First-principles data

According to r²SCAN, CuAu-type In0.5Ga0.5P has a bulk modulus B of 77 GPa. According to GGA-PBEsol, orthorhombic Na2CdSe2 (space group Ibam, No. 72) has a hole effective mass (harmonic mean over directions) of 0.425 m0, a modulus of rigidity (Hill average) of 9.55 GPa, a Young's modulus E in the Hill approximation of 25.38 GPa, a VRH Poisson's ratio of 0.328 and a polycrystalline longitudinal elastic wave velocity vl of 3.027 km/s. According to GGA-PBEsol, tetragonal PbZrO3 (space group P4mm, No. 99) has a theoretical energy gap of 2.1 eV. According to PET-OMat-S (machine-learned potential), orthorhombic NbMo (space group Cmmm, No. 65) (under biaxial strain of +3% in the (100) plane) has a minimum optical phonon frequency ω_min at the Γ point (imaginary modes negative) of 169.8 cm⁻¹. According to PET-OMat-S (machine-learned potential), tetragonal ordered Sc0.75Ga0.25N (space group P4/mmm, No. 123) has a C44 of 146.3 GPa, a VRH Poisson's ratio of 0.212, a polycrystalline longitudinal elastic wave velocity vl of 8.752 km/s, a vt (polycrystal) of 5.290 km/s and an elastic-constant Debye temperature TD of 778.3 K. At the PET-OMat-S (machine-learned potential) level, tetragonal ordered Si0.5Ge0.25Sn0.25 (space group P-4m2, No. 115) (under biaxial strain of -2.4% in the (001) plane) shows a volume of 24 Å³/atom. According to revPBE, SnWO5 (space group I4mm) has a theoretical direct band gap of 1.647 eV. According to GGA-PBEsol, ZnGa2S4 (space group Aem2) (remark: doubtful) has an avg. NN distance rNN of 2.287 angstrom. At the rSCAN level, hexagonal TiMoS4 (space group P-6m2, No. 187) (at the lattice parameters of WMoS4) (remark: doubtful) shows a D(E) averaged from about 0.2 eV below to about 0.2 eV above EF of 0.113 states/eV per atom. According to HSE06@PBE, orthorhombic Ca2BiNbO6 (space group Amm2, No. 38) has a theoretical energy gap of 4.3 eV. When TeO2 (P212121) is measured, a = 4.343 Å (single crystal, 296 K, single-crystal X-ray diffraction, on the paper's own axes). When unstrained TeO2 (α (paratellurite), P41212) is measured, the density is 6 g/cm³ (single crystal). According to GGA-PBE, gamma-TeO2 ([100] axis strained uniaxially by +1.6%) has a lattice parameter a of 4.548 angstrom, a b-axis lattice constant of 5.108 angstrom, a c-axis lattice parameter of 8.805 angstrom, a density of 5.183 g/cc, an avg. NN distance rNN of 1.898 angstrom and a shortest center-to-vertex distance in the Te coordination polyhedron of 1.882 angstrom. As measured, La2O3 (Ia-3) has a volume of 18.62 Å³/atom (diffraction). At the r²SCAN level, La2O3 (space group P6/mmm) shows a volume of 23 Å³/atom. At the LDA level, InVN2Cl2 (space group Cm) shows a formation enthalpy of -1.0 eV per atom. At the GGA-PBE level, BaPt2Se3 (space group P41212) (on the lattice of BaPt2S3) (remark: doubtful) shows a hole effective mass (harmonic mean over directions) of 2.031 m0. At the GGA-PBE level, hexagonal NbWTe4 (space group P-6m2, No. 187) shows a D(E) averaged from about 0.2 eV below to about 0.2 eV above EF of 0.577 states/eV per atom. At the GGA-PBE level, Ni2Cu2CdGe (space group P-6m2) shows a volume of 14 Å³/atom.